Benchmark for Nd3SnN (Pm-3m)

Lattice constant a: calculated: DFT (PBEsol) 4.866 Å | experiment: 4.947 Å (X-ray powder diffraction)